According to PET-OMat-S (machine-learned potential), Mn5In (Cmmm, No. 65) (remark: without LO-TO splitting) has a highest Γ-point phonon frequency of 254 cm^-1.

At the DFT (PBEsol) level, Pu3Si2 (P4/mbm, No. 127) shows a cell volume per atom of 21.6 Å³ per atom.

At the DFT (PBEsol) level, MgZrPdAg (F-43m, No. 216) (remark: without LO-TO splitting) shows a highest Γ-point phonon frequency of 251 cm^-1.

At the rVV10 level, L12 ScPd3 shows a DOS within ~0.4 eV of EF of 0.717 states/eV per atom.

At the r2SCAN meta-GGA level, ordered Ga0.4Al0.6P (R3m, No. 160) (+1.2% axial strain in the [11-20] direction) shows a unit-cell parameter a of 3.865 Å, a cell length c of 47.21 Å, a crystal density of 3.038 g/cc, a mean nearest-neighbour (NN) spacing of 2.366 Å, a shortest P nearest-neighbour distance of 2.364 Å and a maximum first-shell P–neighbour separation r_max of 2.377 Å.

According to HSE06 hybrid DFT, Pb3Zn2Se2Te3 (R3m) has a calculated direct gap Eg,dir of 1.213 eV.

According to BEEF-vdW, Sc3Se2S2 (C2/m, No. 12) (remark: doubtful: it includes the strain energy of another functional's geometry) has an E_f of -1.83 eV/atom.

At the r2SCAN meta-GGA level, Au3NbS2Se2 (Cmm2) shows a cell volume per atom of 26.7 Å³ per atom.

In the lab, WPO5 (Pna21) shows a volume of 13.67 Å³/atom (diffraction). At the DFT (PBEsol) level, WPO5 (C2/c, No. 15) shows a cell volume per atom of 13.0 Å³ per atom.

According to DFT-LDA, SrAgAs (P-6m2, No. 187) has a DOS within ~0.2 eV of EF of 0.179 states/eV per atom and an average electron speed at the Fermi level of 3.750 10⁵ m/s.

According to DFT-LDA, PtCu3 (Pm-3m) (-2% biaxial strain in the (110) plane) (remark: doubtful) has an average electron speed at the Fermi level of 5.382 10⁵ m/s.

According to PET-MAD-S 1.6 (machine-learned potential), CsKSb3 (Fmmm, No. 69) has an E_f of -0.51 eV/atom.

At the r2SCAN+rVV10 level, Mo2SnS2Se4 (P3m1, No. 156) shows a cell volume per atom of 21.9 Å³ per atom.

According to r2SCAN+D3(BJ), TiPtO4 (C2/m, No. 12) (remark: doubtful) has an electron band mass of 2.29 m_e.

At the r2SCAN meta-GGA level, Fe5Pt4Ni4 (I4/m, No. 87) (external pressure of 2 GPa) shows a DOS within ~0.4 eV of EF of 0.768 states/eV per atom, a spin polarisation near the Fermi level of -63.52 % and a highest spin moment of any atom of 3.105 Bohr magnetons.

According to DFT (PBEsol), Sc4AsS4 (C2/m, No. 12) (+1.5% axial strain in the [100] direction) has a cell volume per atom of 19.8 Å³ per atom.

At the r2SCAN meta-GGA level, Mg2Al2O5 (P63/mmc) shows an E_f of -3.09 eV/atom.

According to MACE-MPA-0 (machine-learned potential), RbNaCdTe2 (Cm, No. 8) has an E_f of -0.82 eV/atom.

At the WC level, V2InO6 (C2/m, No. 12) shows a DOS within ~0.2 eV of EF of 0.350 states/eV per atom, a spin polarisation near the Fermi level of 91.98 % and a highest spin moment of any atom of 0.369 Bohr magnetons.

At the optB88-vdW level, SiSb4S7 (P-3m1, No. 164) shows a cell volume per atom of 24.1 Å³ per atom.

At the HSE06 hybrid DFT level, BaTi2AlO6 (Cm) (+1% uniaxial strain along [001]) shows a calculated electronic band gap of 1.79 eV.

At the DFT (PBEsol) level, Zr2Ti2W3N7 (R3m, No. 160) shows a DOS within ~0.4 eV of EF of 0.455 states/eV per atom.

According to B1WC, Bi2WO6 (C2/m, No. 12) (-1.5% axial strain in the [010] direction) has a calculated direct gap Eg,dir of 3.356 eV.

According to PBE0, PdNb2O6 (C2/m, No. 12) (keeping the CuNb2O6 lattice) (remark: doubtful: a missing or small moment may come from starting with too little spin, or none) has a calculated direct gap Eg,dir of 2.805 eV.